First-principles data

| compound | space group | case | method | remark | result | measured |
|---|---|---|---|---|---|---|
| Al2 C1 S1(110) surface | I-42d | 7.1 Å thick layer | r²SCAN+D3(BJ) | - | electron affinity (EA) 3.48 eV | - |
| Cd5 Hg3 Se4 Te4 | Pm | zinc-on-mercury substitution (site 1 of 3), substituted fraction x = 1/6 | HSE06 | doubtful: it includes the strain energy of another functional's geometry | substitutional energy -0.79 eV | - |
| Au4 Ba3 Cu2(010) surface | C2/m | 4.6 Å thick layer | r2SCAN | - | surface energy 0.78 J m-2 | - |
| GaAl3N2As2 | Pm | neutral N vacancy (next to 4 Al), 32-atom cell | HSE06 | - | average DOS within approximately ±0.4 eV of the Fermi level 0.091 states/eV per atom | - |
| Nb3 Te1 | Pm-3n | cadmium-on-niobium substitution, substituted fraction x = 1/24 | r2SCAN | - | substitutional energy 2.59 eV | - |
| Al6 Cu1 Ni1 Pt2 | Cm | gold-on-platinum substitution (next to 8 Al, 2 Cu and 1 Pt), substituted fraction x = 1/6 | MS-PBEl | - | average DOS within approximately ±0.4 eV of the Fermi level 0.203 states/eV per atom | - |
| Hf2 Mo1 Zn2(100) surface | Cmmm | 7.3 Å thick layer | HSE06 | doubtful | average DOS within approximately ±0.2 eV of the Fermi level 0.744 states/eV per atom | - |
| N1 Ni2 W3 | P4132 | neutral tungsten vacancy, 24 atoms per supercell | r2SCAN | - | average DOS within approximately ±0.4 eV of the Fermi level 0.673 states/eV per atom | - |
| Cl5 Cs2 Ge1 I1 | I4mm | - | r2SCAN | - | heat of formation -1.54 eV per atom | - |
| Ge3 Sn1(001) surface | Cmcm | 8.3 Å thick hydrogen-passivated film | vdW-DF3-opt1 | - | IP 4.58 eV | - |
| Ca1 Ni1 Si3(100) surface | I4mm | 6.1 Å thick layer | HSE06 | - | average DOS within approximately ±0.2 eV of the Fermi level 0.372 states/eV per atom | - |
| Ir1 Ni5 | Amm2 | - | PBEsol | - | incompressibility 245 GPa | - |
| ScZr8 | - | (10-10) film, about 7 Å thick ({11-20} on the underlying hexagonal axes), with Ta for the outermost Zr | mBEEF | - | computed E_gap 0.00 eV | - |
| Cu2 Sm1 Sn2 | P4/nmm | - | HSE03 | - | average DOS within approximately ±0.2 eV of the Fermi level 0.514 states/eV per atom; DOS spin polarization near E_F 18.23 %; largest atomic spin magnetic moment 5.848 Bohr magnetons | - |
| Lu4 O14 Ti3 Zr1 | R-3m | - | r2SCAN | - | average volume per atom 11.8 Å³/atom | - |
| Am1 I2 | P21/c | - | PBEsol | - | length of lattice vector a 7.238 Å; lattice parameter b 8.059 Å; unit-cell parameter c 7.684 Å | a = 7.677, b = 8.311, c = 7.925 Å (diffraction, on the paper's own axes) |
| Sr2Fe2OSe2F2 | I4/mmm | neutral Fe vacancy, 36-atom cell | HSE06 | - | average DOS within approximately ±0.4 eV of the Fermi level 0.004 states/eV per atom; total spin magnetic moment of the cell 30 Bohr magnetons; largest atomic spin magnetic moment 3.906 Bohr magnetons | - |
| Cd2 Hg1 S1 Te2 | I-4m2 | iodine-on-sulfur substitution, substituted fraction x = 1/5 | r²SCAN+D4 | - | computed largest eigenvalue gap in the neighborhood of the Fermi level 0.442 eV; computed HOMO-LUMO energy gap ΔE_HL 0.000 eV | - |
| Cd6 S4 Se1 Te1 | P1 | manganese-on-cadmium substitution (next to 2 S, 1 Se and 1 Te), substituted fraction x = 1/12 | r2SCAN | - | total spin magnetic moment of the cell 5 Bohr magnetons; largest atomic spin magnetic moment 4.386 Bohr magnetons | - |
| Se4 Sn1 Zr1 | Cmc21 | 2D slab, 1 monolayer | HSE12s | - | IP 5.44 eV | - |
| Cr1 Pd14 Te1 | P4/mmm | neutral palladium vacancy (site 1 of 5), supercell size: 32 atoms, reference: pure elements | r2SCAN | - | E_form 1.43 eV | - |
| Ag3 In1 | C2/m | gallium-on-indium substitution, substituted fraction x = 1/8 | HSE06 | - | substitutional energy 0.28 eV | - |
| Au2 Cu3(0001) surface | R-3m | 14.3 Å thick layer | WC | - | computed E_gap 0.00 eV | - |
| Ga1 Mn2 Mo1(110) surface | Fm-3m | 8.2 Å thick layer | r2SCAN | doubtful | average DOS within approximately ±0.2 eV of the Fermi level 0.556 states/eV per atom; DOS spin polarization near E_F 10.64 %; largest atomic spin magnetic moment 3.884 Bohr magnetons | - |
| SrPd2Sb | Pnma | - | HISS+SOC | - | computed E_gap 0.00 eV | - |
| Au5 Ga2 Sn2 | P-1 | - | PBEsol | - | incompressibility 98 GPa | - |
| HPbOI | Pnma | (010) surface, 4.2 Å film | HSE06 | - | electron affinity (EA) 2.49 eV | - |
| Ca2 O4 Sn1 | Pbam | rhodium-on-calcium substitution, substituted fraction x = 1/8 | HSE06 | - | computed HOMO-LUMO energy gap ΔE_HL 2.894 eV; total spin magnetic moment of the cell 3 Bohr magnetons; largest atomic spin magnetic moment 2.402 Bohr magnetons | - |
| Cu1 La1 Ni1 Si2 | I-4m2 | - | r²SCAN-L | - | average DOS within approximately ±0.2 eV of the Fermi level 0.445 states/eV per atom | - |
| As2 Ni1 Sr1 Ti1(100) surface | I-4m2 | 7.9 Å thick layer | HSEsol | doubtful: it includes the strain energy of another functional's geometry | surface energy 1.17 J m-2 | - |
| La2Sc2Bi2P | I4/mmm | - | PET-MAD-S 1.6 (machine-learned potential) | - | lowest q = 0 optical phonon frequency ν_opt (minus sign if imaginary) 49.50 cm-1 | - |
| Ba3As | R-3m | - | r2SCAN | - | length of lattice vector a 4.720 Å; unit-cell parameter c 36.44 Å; D_calc 3.449 g/cm^3; average nearest-neighbor distance 3.609 Å; minimum interatomic distance 3.239 Å | - |